Computed values

DFT-r2SCAN gives AgHgZnGaSe4 (I-4) an optical dielectric constant calculated with r2SCAN of 8.40.

an estimate of Ce³⁺'s light (r²SCAN+U ΔSCF and a learned potential's force constants, scaled to measurement) gives BaCaSiO4 (P3) (remark: in a strongly distorted host) an estimated Ce³⁺ 5d→4f emission energy of 2.98 eV.

r²SCAN+rVV10 gives the (0001) surface of TiNb3S6 (P6322) a work function of 3.2 eV.

r²SCAN+rVV10 predicts that LiAsTeO6 (P-421m) has a theoretical density of 5.79 g cm⁻³ and an E_coh per atom of 4.08 eV atom⁻¹.

r²SCAN+rVV10, with faces that a learned potential relaxed and DFT didn't gives MgTe (Pa-3) an E_form of a 5 nm particle from MLFF-relaxed slabs not re-relaxed in DFT of -0.841 eV atom⁻¹.

DFT-r2SCAN predicts that Sc2SiS (Cmcm) has a theoretical density of 3.48 g cm⁻³, a decomposition energy (negative if stable) of 0 meV/atom, an E_coh per atom of 5.42 eV atom⁻¹ and an electronic DOS g(EF) of 0.44 per eV per atom.

DFT-r2SCAN predicts that CaY2Al6 (I41/amd) has an average formation energy E_f for a vacancy set of 1.50 eV.

DFT-r2SCAN gives Sr4GdSn11O16 (P1) a maximum on-site magnetic moment of 6.83 Bohr magnetons, a saturation magnetic polarisation Js of 0.00 T and an energy of the lowest non-ferromagnetic order relative to the ferromagnetic state of -2 meV per magnetic atom.

DFT-r2SCAN gives phenacite-type Li2WO4 a mean atomic volume of 13 Å³ per atom. In experiments on it, the volume is 13.61 Å³/atom (diffraction).

PBE0 predicts that LiLaYTaO6 (Pc) has an Eg (PBE0) of 6.37 eV.

DFT-r2SCAN predicts that Hf4Ta2TlB8Bi (C2/c) has a theoretical density of 11.37 g cm⁻³, a decomposition energy (negative if stable) of 67 meV/atom, an E_coh per atom of 6.74 eV atom⁻¹ and an electronic DOS g(EF) of 0.26 per eV per atom.

r²SCAN+rVV10 predicts that AgTaS2 (P63mc) has a magnetic moment per atom of 0.0 μ_B/atom.

DFT-HSE06 gives Zn5Al18O32 (R3m) an E_form of -2.9 eV atom⁻¹.

DFT-r2SCAN gives Zr2CN (P63/mmc) an incompressibility of 235 GPa.

DFT-HSE06 gives Rh2O3 (Ia-3) a calculated band gap of 1.9 eV. Experiment gives Rh2O3 (corundum, R-3c) an optical gap of 1.22 eV (298 K, indirect, reflectance).

DFT-r2SCAN gives Sc5Zr2WN8 (C2/m) an electronic DOS g(EF) of 0.25 per eV per atom.